Computed values

KLaTiNbO6 (F-43m, cubic), pressurized to 2.5 GPa
functional: AM05
density of states within about 0.2 eV of the Fermi level: 0.200 states/eV per atom

MgCd2Te3 (P3m1)
functional: HSE06@PBE
calculated smallest direct gap: 1.671 eV

CaZnO2 (R3m, rhombohedral)
functional: SevenNet-l3i5 (machine-learned potential)
remark: without LO-TO splitting
highest zone-center phonon frequency: 516 cm⁻¹

ordered ZnS0.6Se0.4 (R3m, rhombohedral), under uniaxial strain of -1.2% in the [1-100] direction
functional: Stillinger-Weber (force field)
energy relative to the unstrained cell: 0.791 meV/atom
uniaxial stress, positive in tension: -1.001 GPa

Sc3BSn (Pm-3m, cubic), [111] axis strained by +2%, remaining dimensions unchanged
functional: PET-OMat-S (machine-learned potential)
remark: without LO-TO splitting
highest zone-center phonon frequency: 481 cm⁻¹

CsCoCl3 (R-3m), on the lattice of CsMnCl3
functional: WC
largest spin moment on one atom: 2.440 μB
observed: unstrained CsCoCl3 (phase not stated): ordered moment = 2.3 μB (single crystal, for Co, 4.2 K, neutron diffraction)

SnSSe (C2/m, monoclinic)
functional: HSE06@PBE
calculated smallest direct gap: 1.702 eV

Na4SrSe2I2 (P4/mmm, tetragonal)
functional: PBEsol
bulk modulus: 18 GPa

PbSn (I-4m2)
functional: rSCAN
density of states within about 0.2 eV of the Fermi level: 0.534 states/eV per atom
mean Fermi velocity: 12.24 10⁵ m/s

ordered Hf0.5Zr0.5S2, 2D sheet
functional: HSE06
ionization potential: 6.98 eV

BiAsN2F2 (C2/c, monoclinic), under +3% shear between [001] and [010]
functional: PBE0@PBE
calculated smallest direct gap: 3.913 eV

CaSnO2 (P4mm)
functional: rev-vdW-DF2
remark: without LO-TO splitting
highest zone-center phonon frequency: 457 cm⁻¹

CsCl-type TmCd (Pm-3m, cubic)
functional: LDA
volume: 24.1 Å³ per atom
observed: volume = 24.21 Å³/atom (diffraction)

SnCSi2Te8 (P3m1, trigonal)
functional: PBEsol
density: 3.163 g/cm³
mean distance to the nearest neighbour: 2.426 Å
lattice constant a: 7.084 Å
lattice constant c: 14.59 Å
mean distance from the Te site to its first shell of neighbours: 2.434 Å

Ba4As3 (I-43d, cubic)
functional: SevenNet-0 (machine-learned potential)
volume: 36.7 Å³ per atom

La2ZrN2S2 (P-6m2, hexagonal)
functional: PBE0@PBE
calculated smallest direct gap: 2.080 eV

LiBiZr2Se6 (Pmm2, orthorhombic)
functional: HSE06@PBE
calculated band gap: 1.18 eV

VWN2 (Pmm2, orthorhombic), pressurized to 10 GPa
functional: PBEsol
longest distance from W to its first shell of neighbours: 2.125 Å
change in volume: -2.489 %

FeCo2Pd (P4mm, tetragonal), +2.4% equibiaxial strain in (110)
functional: EAM (force field)
volume: 12.5 Å³ per atom

LaAlO3 (Imma), +3.6% biaxial strain in the (001) plane, other dimensions held
functional: r²SCAN+D4
mean electron effective mass: 0.70 electron masses

AlB3P4 (Amm2, orthorhombic)
functional: optB86b-vdW
calculated smallest direct gap: 0.730 eV

W2Mo2SeTe7 (Pm, monoclinic)
functional: optB88-vdW
formation energy: -0.15 eV per atom

NaGe2 (P-3m1, trigonal)
functional: PBE+D3(BJ)
formation energy: -0.05 eV per atom

aluminum orthoniobate (P-4m2, tetragonal)
functional: WC
remark: doubtful: it includes the strain energy of another functional's geometry
formation energy: -2.71 eV per atom

Pt2Au (P-3m1, trigonal), in the Pt2Pd lattice
functional: PBE
lowest optical phonon at the zone centre (negative if imaginary): 66.29 cm⁻¹

TiCrC2 (Fd-3m, cubic)
functional: PBE
formation energy: -0.39 eV per atom

L12 FeNi3 (Pm-3m, cubic), +2% equibiaxial strain in (001)
functional: PBEsol
volume: 10.8 Å³ per atom
observed: unstrained FeNi3 (Pm-3m): volume = 11.14 Å³/atom (diffraction)

hexagonal GST225 (P-3m1, trigonal), under uniaxial strain of -1% in the [11-20] direction
functional: rev-vdW-DF2
calculated smallest direct gap: 0.233 eV
observed: unstrained Ge2Sb2Te5 (hexagonal, P-3m1): optical gap = 0.5 eV

CoAgCu6 (P4/mmm), -3% biaxial strain in the (001) plane, other dimensions held
functional: PBEsol
density of states within about 0.2 eV of the Fermi level: 0.608 states/eV per atom
spin polarisation near the Fermi level: -60.12 %
largest spin moment on one atom: 1.256 μB

ordered MgS0.875Se0.125 (P3m1, trigonal), under uniaxial strain of +0.5% in the [1-100] direction
functional: HSE06@PBE
calculated smallest direct gap: 3.506 eV

PdNiSi2 (Pmc21), -2.4% uniaxial strain along [100]
functional: r2SCAN
remark: doubtful
energy relative to the unstrained cell: 2.568 meV/atom

MoSSe, 2D sheet
functional: MS2
remark: doubtful
ionization potential: 6.16 eV